{"compound": "Fe5Pt2Rh", "space_group": "I4/mmm, no. 139", "method": "PBEsol", "magnetic moment [μB/atom]": 1.76}
{"compound": "Au4Cr3Pt", "space_group": "P2/m, no. 10", "system": "under uniaxial strain of +2.4% in the [100] direction", "method": "r2SCAN", "magnetic moment [μB/atom]": 0.00}
{"compound": "BaHO2V", "space_group": "P4/mmm, no. 123", "system": "using the SrVO2H cell parameters", "method": "PBEsol", "magnetic moment [μB/atom]": 0.00}
{"compound": "BCo6Ge2", "space_group": "P-62m, no. 189", "method": "PBEsol+SOC", "magnetic moment [μB/atom]": 0.59}
{"compound": "CoCuNi8Sn2", "space_group": "P3m1, no. 156", "method": "r²SCAN+rVV10", "magnetic moment [μB/atom]": 0.34}
{"compound": "CoIr2Sc", "space_group": "P4/mmm, no. 123", "method": "r2SCAN", "magnetic moment [μB/atom]": 0.61}
{"compound": "CdGd3O", "space_group": "R-3m, no. 166", "system": "under uniaxial strain of -2% in the [0001] direction", "method": "PBEsol", "magnetic moment [μB/atom]": 0.00}
{"compound": "Mn4O9P2", "space_group": "Pnma, no. 62", "method": "PBEsol", "magnetic moment [μB/atom]": 1.33}
{"compound": "α-O", "space_group": "C2/m", "system": "+2% uniaxial strain along [010]", "method": "rVV10", "remark": "doubtful: a reported test of magnetic order or of stability may not show what is said of it", "magnetic moment [μB/atom]": 1.00}
{"compound": "CoCu3Ni2Pt2", "space_group": "Pmmm, no. 47", "method": "PBEsol", "magnetic moment [μB/atom]": 0.39}
{"compound": "C4CrTi3", "space_group": "Cmmm, no. 65", "method": "r2SCAN", "magnetic moment [μB/atom]": 0.22}
{"compound": "MnFe2Si", "space_group": "P4/mmm", "system": "spins parallel", "lab value": "MnFe2Si (Fm-3m): saturation moment per atom = 0.575 μB (saturation magnetization)", "method": "r2SCAN", "magnetic moment [μB/atom]": 0.75}
{"compound": "Fe3Ni7", "space_group": "C2/m", "system": "+1.5% biaxial strain in the (001) plane", "lab value": "unstrained Fe0.3Ni0.7 (alloy, Fm-3m): saturation moment per atom = 1.26 μB (magnetisation)", "method": "HSE06", "magnetic moment [μB/atom]": 1.55}
{"compound": "FeZn4Zr5", "space_group": "P4/mmm, no. 123", "method": "HSE06", "magnetic moment [μB/atom]": 0.04}
{"compound": "perovskite CrO3Y", "system": "under uniaxial strain of +1.6% in the [100] direction", "method": "r²SCAN+rVV10", "remark": "not the ground state", "magnetic moment [μB/atom]": 0.60}
{"compound": "CoPt3", "space_group": "P4/mmm, no. 123", "lab value": "Co0.25Pt0.75 (Pm-3m): saturation moment per atom = 0.7 μB", "method": "LDA", "magnetic moment [μB/atom]": 0.65}
{"compound": "InO3V", "space_group": "P63/mmc, no. 194", "system": "using the VGaO3 cell parameters", "method": "HSE06", "magnetic moment [μB/atom]": 0.40}
{"compound": "MgLa2FeO6", "space_group": "C2/m", "method": "HSE06", "magnetic moment [μB/atom]": 0.20}
{"compound": "MnIrO4", "space_group": "P2/m", "method": "mBEEF", "remark": "doubtful", "magnetic moment [μB/atom]": 0.35}
{"compound": "DyCuOSe", "space_group": "P4/nmm", "system": "-0.75% biaxial strain in the (100) plane", "method": "HSE06", "magnetic moment [μB/atom]": 1.25}
{"compound": "La2NiO6V", "space_group": "R-3, no. 148", "system": "P = 3 GPa", "method": "PBEsol", "magnetic moment [μB/atom]": 0.10}
{"compound": "Co8Pt3", "space_group": "C2/m, no. 12", "method": "BEEF-vdW", "magnetic moment [μB/atom]": 1.35}
{"compound": "MnO6PbTe", "space_group": "P312, no. 149", "method": "HSE06", "remark": "not the ground state", "magnetic moment [μB/atom]": 0.33}
{"compound": "NbTa3Co7Cu", "space_group": "P3m1", "system": "+3% shear strain between [1-100] and [0001]", "method": "PBEsol", "magnetic moment [μB/atom]": 0.18}